DFT results

When orthorhombic-I HfO$_2$ ((100) plane strained biaxially by +1.6%) is calculated with PBEsol (remark: doubtful), the energy relative to the unstrained cell is 5.458 meV/atom.

When orthorhombic Ga$_9$Gd$_2$Ru$_3$ (Cmcm, No. 63) is calculated with PBE+U, the energy of formation is -0.51 eV per atom.

We ran GFN1-xTB (tight binding) on 8H-CSi (+0.5% uniaxial strain parallel to [1$\bar{1}$00]) and found that its volume is 11.3 Å³ per atom. When unstrained CSi (8-layer polytype, P63mc) is measured, the volume is 10.34 Å³/atom (diffraction).

When orthorhombic Cd$_2$MgTe$_4$Zn (Ama2, No. 40) is calculated with PET-OMat-S (machine-learned potential), the transverse speed of sound in a polycrystal is 1.698 km/s and the elastic Debye temperature is 174.6 K.

We ran PET-OMat-S (machine-learned potential) on tetragonal Ca$_4$O$_5$Zn (I4/mmm, No. 139) and found that its volume is 13.5 Å³ per atom.

When CuPbF6 (P-1) (+2.25% shear strain between [001] and [100]) is calculated with r2SCAN, the net moment is 0.12 μB per atom.

We ran PBE on a sheet of RhO2 and found that its density of states within about 0.2 eV of the Fermi level is 0.956 states/eV per atom.

When anatase TiO2 (I41/amd) (-1% biaxial strain in the (001) plane) is calculated with B3LYP, the theoretical smallest direct gap is 4.334 eV. Experimentally, unstrained TiO2 (anatase, I41/amd) has a smallest direct gap of 3.5 eV.

We ran PBE+D3 on cubic Cs$_2$I$_6$LaLi (Fm$\bar{3}$m, No. 225) and found that its theoretical band gap is 3.02 eV.

We ran PBE on monoclinic As$_4$Cd$_2$KRbY$_2$ (Cm, No. 8) and found that its theoretical smallest direct gap is 0.829 eV.

When orthorhombic Ge$_2$PbSe$_3$ (Immm, No. 71) is calculated with MACE-MPA-0 (machine-learned potential), the volume is 25.2 Å³ per atom.

When a 2D sheet of S$_2$Se$_2$SnTi is calculated with PBEsol, the mean distance to the nearest neighbour is 2.496 Å, the height between the outermost atoms is 3.181 Å, the lattice constant a is 3.507 Å, the lattice constant b is 6.373 Å and the mean distance from the Ti site to its 6 nearest neighbours is 2.518 Å.